r2SCANh gives orthorhombic dicalcium germanide a calculated electronic band gap of 1.0 eV.
PBEsol gives half-Heusler MnNiSb [F-43m] an enthalpy of formation of -0.1 eV per atom.
As measured, EuF3 (Pnma) has a formation enthalpy of -1619.2 kJ/mol (orthorhombic, 298 K). r2SCANh gives EuF3 [Pnma] an enthalpy of formation of -4.1 eV per atom.
Experimentally, GdFeO3 (Pnma) has a highest zone-centre phonon of 640.5 cm⁻¹ (powder, 80 K, Raman). revPBE gives gadolinium orthoferrite perovskite (remark: without LO-TO splitting) a highest phonon wavenumber at q = 0 (without LO–TO splitting) of 534 cm⁻¹.
In the lab, LaAl3 (P63/mmc) shows a formation enthalpy of -176 kJ/mol, or -0.456 eV/atom (powder, direct calorimetry). rVV10 predicts that Ni3Sn-type LaAl3 [P63/mmc] has an enthalpy of formation of -0.4 eV per atom.
As measured, BaMoO4 (I41/a) has a formation enthalpy of -1550 kJ/mol (scheelite, tetragonal, powder, 298.15 K, solution calorimetry). RPBE gives scheelite-type barium molybdate [I4_1/a] an enthalpy of formation of -2.5 eV per atom.
Measurements on CeO2 (Fm-3m) find a formation enthalpy of -1000 kJ/mol (298 K). PBEsol predicts that ceria (cerium dioxide) has an enthalpy of formation of -3.5 eV per atom.
Experiment gives ScRu (Pm-3m) a formation enthalpy of -0.461 eV per atom (give or take 0.023, by direct synthesis calorimetry). revPBE predicts that B2 ScRu [Pm-3m] has an enthalpy of formation of -0.5 eV per atom.
When RuO2 (Pa-3) is measured, the C44 is 144 GPa (cubic Pa-3, Brillouin scattering). rVV10 gives pyrite-type ruthenium(IV) oxide an elastic constant C33 of 446 GPa, an elastic constant C44 of 154 GPa and an elastic constant C66 of 154 GPa.
In the lab, CuAlO2 (R-3m) shows a = 2.858, c = 16.958 Å (delafossite). HSE06 predicts that delafossite cuprous aluminate [R-3m] has a unit cell dimension a of 2.855 angstrom and a length of lattice vector c of 16.933 angstrom.
AM05 predicts that D03-ordered triiron aluminide has a V/N of 11 A^3/atom.
Measurements on WSe2 (P63/mmc) find a volume of 20.15 Å³/atom (diffraction). PBE0 gives 2H-tungsten diselenide a V/N of 23 A^3/atom.
Measurements on LuCo3B2 (P6/mmm) find a Debye temperature of 476 K (calorimetric, specific heat). r2SCAN+rVV10 predicts that LuCo3B2 [P6/mmm] has a longitudinal velocity of sound of 6.52 km/s, a v_T of 3.85 km/s and a Debye temperature T_D of 582 K.
As measured, CsIO3 (phase not stated) has a formation enthalpy of -525.9 kJ/mol (298 K). PBE+D3 predicts that cesium iodate (CsIO3) [R3m] has an enthalpy of formation of -1.0 eV per atom.
BEEF-vdW predicts that Rb4Ge(P2S6)2 [C2/c] has a unit cell dimension a of 12.820 angstrom, a unit-cell parameter b of 8.304 angstrom, a length of lattice vector c of 24.284 angstrom and a unit-cell angle β of 101.41 degrees.
When Pb5Ge3O11 (P3) is measured, the band gap is 3.2 eV (single crystal, approximate). AM05 gives lead germanate (Pb5Ge3O11) [P3] a calculated electronic band gap of 2.6 eV.
Measurements on YAu (Pm-3m) find a = 3.559 Å (diffraction). HSEsol gives B2 YAu [Pm-3m] a unit cell dimension a of 3.557 angstrom.
LDA gives defect chalcopyrite HgGa2Se4 [I-4] an enthalpy of formation of -0.5 eV per atom.
In experiments on Fe3Ga (Fm-3m), a = 5.812 Å. optB88-vdW predicts that D03 Fe3Ga has a unit cell dimension a of 5.740 angstrom.
When Bi2Te3 (R-3m) is measured, the C33 is 47.68 GPa (single crystal, 300 K, sound velocity), the C44 is 27.4 GPa (at room temperature, on a single crystal) and the C66 is 23.35 GPa (single crystal, 300 K, sound velocity). PBEsol predicts that rhombohedral bismuth(III) telluride has an elastic constant C33 of 40.4 GPa, an elastic constant C44 of 29.3 GPa and an elastic constant C66 of 27.0 GPa.
LDA predicts that α-dysprosium(III) sulfide has an enthalpy of formation of -2.2 eV per atom.
In experiments on Pt (Fm-3m), the bulk modulus is 276 GPa (fcc). PET-OMat, Reuss's bound at 300 K, on a structure that the potential relaxed and DFT didn't gives platinum (Pt) [Fm-3m] a compression modulus of 225 GPa.
In experiments on InPS4 (I-4), the band gap is 3.44 eV. PBE0 gives InPS4 [I-4] a calculated electronic band gap of 4.3 eV.
vdW-DF3-opt2 predicts that B2 RuAl [Pm-3m] has a net magnetic moment μ of 0.0 μB per atom.